Computed values

Compound & Space group & System & experiment & Theory & Mean atomic volume [Å3/atom] \\
\hline
ZrGe$_{2}$SiO$_{8}$ & Cmmm & - & - & MACE-MPA-0+D3(BJ) (machine-learned potential) & 9.9 \\
rocksalt lanthanum monoarsenide & - & - & volume = 29.09 Å³/atom (diffraction) & DFT-PBE & 29.7 \\
CsAu$_{4}$Se$_{3}$ & P4/mmm & - & - & PET-OMAD-S (machine-learned potential) & 23.8 \\
Ba2TiRuO6 & P4/mmm & - & - & SevenNet-l3i5 (machine-learned potential) & 13.2 \\
Ni2Cu5 & R-3m & +2.4% biaxial strain in the (0001) plane & - & SevenNet-0 (machine-learned potential) & 11.7 \\
In6Se7 & P21/m & - & In6Se7 (P21): volume = 25.55 Å³/atom (diffraction) & DFT (LDA) & 24.7 \\
CdZnCl$_{2}$Br$_{2}$ & Cm & (100) plane strained biaxially by +3% & - & r²SCAN+D3(BJ) & 25.8 \\
Pb$_{2}$OFCl & Cmme & (001) plane strained biaxially by +1.6% & unstrained Pb2OFCl (Cmme): volume = 20.55 Å³/atom (diffraction) & DFT-PBE & 22.6 \\
ditantalum pentoxide & Cmmm & - & Ta2O5 (Pmmm): volume = 12.73 Å³/atom (diffraction) & DFT-PBE & 14.1 \\
WGeSi & C2/m & - & - & MACE-MPA-0 (machine-learned potential) & 14.3 \\
Hf$_{2}$VN$_{3}$ & P$\bar{3}$m1 & - & - & DFT-PBE & 10.7 \\
NbVC$_{2}$ & R$\bar{3}$m & - & - & DFT-PBE & 10.2 \\